r2SCANh run on perovskite YTiO3 [Pnma] finished: net moment = 0.20 μB per atom [observed: saturation moment per atom = 0.168 μB (orthorhombic GdFeO3-type perovskite, single crystal, 5 K, SQUID magnetometry)]
vdW-DF3-opt2 run on layered LiVO2 (remark: in its own antiferromagnetic order) finished: net moment = 0.00 μB per atom
vdW-DF-cx run on GdRh2Si2 [#139] (remark: in its own antiferromagnetic order) finished: net moment = 0.00 μB per atom
vdW-DF3-opt2 run on dicobalt boride [#140] finished: net moment = 0.64 μB per atom [observed: saturation moment per atom = 0.507 μB (printed per 3d atom)]
PBE+D3 run on CeNiC2 [Amm2] (remark: in its own antiferromagnetic order) finished: net moment = 0.00 μB per atom
HSE06+D3 run on ScOs2 [#194] finished: net moment = 0.13 μB per atom
r²SCAN run on GdNi [#63] finished: net moment = 3.72 μB per atom [observed: saturation moment per atom = 3.6 μB (orthorhombic CrB type, earlier magnetization measurement)]
HSE06 run on C14 ScMn2 [P63/mmc] finished: net moment = 0.01 μB per atom
r2SCAN+D3 run on perovskite terbium manganite (remark: in its own antiferromagnetic order; 4f moments left out) finished: net moment = 0.00 μB per atom
RPBE run on Ru2VGe [Fm-3m] finished: net moment = 0.25 μB per atom
vdW-DF-cx run on D03 Fe3Ga [#225] finished: net moment = 1.49 μB per atom
r²SCAN run on TaFe2 [#194] finished: net moment = 1.44 μB per atom
r2SCAN+rVV10 run on BaFeSi4O10 [#130] (remark: in its own antiferromagnetic order) finished: net moment = 0.00 μB per atom
LAK run on gadolinium calcium oxyborate [#8] finished: net moment = 0.39 μB per atom
LAK run on BaMn2P2 [I4/mmm] (remark: in its own antiferromagnetic order) finished: net moment = 0.00 μB per atom
BLYP run on rutile-type manganese difluoride (remark: in its own antiferromagnetic order) finished: net moment = 0.00 μB per atom